alpha-FePO4 (P3121): calculated and measured properties

Formation energy: calculated: PBE -1.829 eV/atom; HSE06 -2.146 eV/atom | experiment: -1267 kJ/mol, or -2.189 eV/atom (formation enthalpy, α, 298 K)
Volume: calculated: PBE 15.06 Å³/atom; HSE06 14.6 Å³/atom | experiment: 13.66 Å³/atom (293 K, diffraction); 13.94 Å³/atom (diffraction); 13.62 Å³/atom (173 K, diffraction); 13.73 Å³/atom (diffraction)
Density: calculated: PBE 2.77 g/cm³; HSE06 2.86 g/cm³ | experiment: 3.02 g/cm³ (α, trigonal)